DFT results

crystal & symmetry & system & functional & result & expt. \\
\hline
O2 Sn1 Zn1 & No. 99 & at p = 2 GPa & HSE06@PBE & calculated VBM–CBM gap 1.72 eV & - \\
orthorhombic perovskite ScAlO3 & - & uniaxial strain ∥ [001]: -1.5% & rigid-ion Morse (force field) & V/N 9.4 Å3/atom & unstrained ScAlO3 (Pnma): volume 9.30 Å³/atom (diffraction) \\